Simulation summary

Calculations on AgHg2InBr4 (P1) with HSE06 yield a calculated bandgap of 1.50 eV.
With r2SCAN+rVV10, we obtain for ClH₂HgN (Pmma, #51) a calculated bandgap of 2.94 eV.
With HSE06, we obtain for AgCl₆Cs₂Lu (Fm3̄m, #225) a calculated bandgap of 5.24 eV.
With r2SCAN+rVV10, we obtain for C₂₄H₄₂Br₂N₂S₂Si₂ (P1̄, #2) a calculated bandgap of 2.76 eV.
Calculations on AgF₆LiRh (P3̄1c, #163) with HSE06 yield a calculated bandgap of 0.54 eV.
Calculations on BiFeO₆Pb₂ (C2/m, #12) with r2SCAN+U yield a calculated bandgap of 1.12 eV.
Calculations on C₆H₈BrN (Pnma, #62) with HSE06 yield a calculated bandgap of 3.85 eV.
Calculations on ClCs₄I₃ (Cmmm, #65) with HSE06 yield a calculated bandgap of 4.91 eV.
Calculations on Am₄SSe₇ (P1, #1) with r2SCAN yield a calculated bandgap of 0.00 eV.
With r2SCAN, we obtain for AuMg₃Y₃Zn₂ (P6̄2m, #189) a calculated bandgap of 0.00 eV.
With HSE06, we obtain for Gd₂N₃Y (P3̄m1, #164) a calculated bandgap of 0.32 eV.
With r2SCAN, we obtain for BaN₃W (C2/m, #12) a calculated bandgap of 1.41 eV.
Calculations on C₈H₁₆O₅Sn (C2/c, #15) with HSE06 yield a calculated bandgap of 4.76 eV.
Calculations on K₃NbTe₄ (I4̄3m, #217) with HSE06 yield a calculated bandgap of 1.58 eV.
With HSE06, we obtain for Pb4Zr3TiO12 (Pm) a calculated bandgap of 3.93 eV.
Calculations on MgRb₂S₆U₂ (C2/m, #12) with HSE06 yield a calculated bandgap of 2.31 eV.
Calculations on Pu₂SnTe₆Tl₃ (C2/m, #12) with HSE06 yield a calculated bandgap of 0.00 eV.
Calculations on BaS₂ (C2/c, #15) with r2SCAN+rVV10 yield a calculated bandgap of 1.92 eV. When BaS2 (C2/c) is measured, the band gap is 2.72 eV (nanostructure, diffuse reflectance).
With HSE06, we obtain for Li2B10H10 (P6422) a calculated bandgap of 6.01 eV.
Calculations on Np₂Se₅ (P4₂/nmc, #137) with HSE06 yield a calculated bandgap of 0.00 eV.
With HSE06, we obtain for HLuS (P6̄m2, #187) a calculated bandgap of 2.30 eV.
With r2SCAN+rVV10, we obtain for CuRbS₂TeZr (Cmcm, #63) a calculated bandgap of 0.00 eV.
With HSE06, we obtain for EuOsP₂Ru (I4̄m2, #119) a calculated bandgap of 0.00 eV.
With r2SCAN, we obtain for CrFeV₂ (P4/mmm, #123) a calculated bandgap of 0.00 eV.
Calculations on InPd₄Sn₁₂ (Im3̄, #204) with r2SCAN yield a calculated bandgap of 0.00 eV.
Calculations on AlCa₈Ga₂ (C2/m, #12) with r2SCAN yield a calculated bandgap of 0.00 eV.
Calculations on F₆PtRb (P1̄, #2) with HSE06 yield a calculated bandgap of 1.53 eV.
With HSE06, we obtain for Ni₃Si₂Zn (P6/mmm, #191) a calculated bandgap of 0.00 eV.
Calculations on Cu₂S₁₂V₇ (P1̄, #2) with HSE06 yield a calculated bandgap of 0.00 eV.
Calculations on CaK₂O₇V₂ (P1̄, #2) with HSE06 yield a calculated bandgap of 5.04 eV.
With HSE06, we obtain for GaC4N2H4I3 (P-1) a calculated bandgap of 3.29 eV.
With r2SCAN+rVV10, we obtain for AgCrSrTe₃ (P2₁/m, #11) a calculated bandgap of 0.18 eV.